Computed values

CsK2Lu3O6 in P63/mmc, No. 194 by DFT-HSE06 → theoretical electronic band gap 4.37 eV
Li5SeS2 in C2/m, No. 12 by DFT-r2SCAN → theoretical electronic band gap 1.51 eV
LiGaAsCl7 in P63mc, No. 186 by DFT-HSE06 → theoretical electronic band gap 5.05 eV
LuAlF6 in R-3, No. 148 by r2SCAN0 → theoretical electronic band gap 10.95 eV
PdHfSe2 in P-3m1, No. 164 by r2SCAN+rVV10 → theoretical electronic band gap 0.00 eV
MnSnAs2 in Pna21 by DFT-PBEsol → theoretical electronic band gap 0.47 eV
cobaltous fluoride (CoF2) in I-42d, No. 122 by r2SCAN+U → theoretical electronic band gap 4.05 eV
NiVO4 in Cmcm, No. 63 by PBE+U → theoretical electronic band gap 0.00 eV
CaLu2HfO6 in R3, No. 146 by DFT-HSE06 → theoretical electronic band gap 6.27 eV
strontium calcium orthosilicate (SrCaSiO4) in P21/c, No. 14 by DD-r2SCANH with spin-orbit coupling → theoretical electronic band gap 8.19 eV
Y3Pt2HgIn3 in P-62m, No. 189 by DFT-r2SCAN → theoretical electronic band gap 0.00 eV
Bi2OS2 in P4/nmm, No. 129 by DFT-HSE06 → theoretical electronic band gap 1.31 eV; vs experiment: band gap = 0.99 eV (tetragonal layered, CeOBiS2 type, powder, diffuse reflectance)
Cs2PdF5 in P4/mmm by DFT-HSE06 → theoretical electronic band gap 3.01 eV
LuCr2Al4 in I4/mmm, No. 139 by DFT-r2SCAN → theoretical electronic band gap 0.00 eV
SrRh4As3 in P4/mmm, No. 123 by DFT-r2SCAN → theoretical electronic band gap 0.00 eV
Mn4O7 in P-1, No. 2 by r2SCAN+U → theoretical electronic band gap 0.06 eV
Li5MgSnBi in Pmm2, No. 25 by DFT-HSE06 → theoretical electronic band gap 0.00 eV
Ba2SnWO6 in R3, No. 146 by DFT-HSE06 → theoretical electronic band gap 2.55 eV
Li5Zn6Sc3S13 in P3m1 by DFT-r2SCAN → theoretical electronic band gap 1.77 eV
Na3TlF6 in C2/m, No. 12 by DFT-HSE06 → theoretical electronic band gap 5.57 eV
ordered Hf0.5Zr0.5Co2 in F-43m, No. 216 by DFT-PBE → theoretical electronic band gap 0.00 eV
Mn2Ni4SnSb in R-3m, No. 166 by DFT-r2SCAN → theoretical electronic band gap 0.00 eV
magnesium metavanadate (MgV2O6) in C2/c, No. 15 by DFT-r2SCAN → theoretical electronic band gap 3.24 eV
NbVO4 in I41md, No. 109 by r2SCAN+U → theoretical electronic band gap 1.11 eV
jacutingaite-type HgPd2Se3 by DFT-HSE06 → theoretical electronic band gap 0.00 eV
VMnCoB2 in Imm2, No. 44 by DFT-r2SCAN → theoretical electronic band gap 0.00 eV
Sr3Mn3W2O12 in P1, No. 1 by r2SCAN+U → theoretical electronic band gap 2.20 eV
ordered K0.5Na0.5C in Pnma, No. 62 by DD-r2SCANH → theoretical electronic band gap 7.49 eV
FeCr4VS8 in P2/m, No. 10 by DFT-HSE06 → theoretical electronic band gap 1.71 eV
NaCu2InI6 in C2 by r2SCAN+rVV10 → theoretical electronic band gap 1.02 eV
LiCoCrF6 in P42nm, No. 102 by r2SCAN+U → theoretical electronic band gap 3.63 eV
chalcopyrite ZnSiP2 in I-42d by DD-r2SCANH with spin-orbit coupling → theoretical electronic band gap 2.06 eV; vs experiment: band gap = 2.05 eV (chalcopyrite, single crystal, 298 K, approximate value)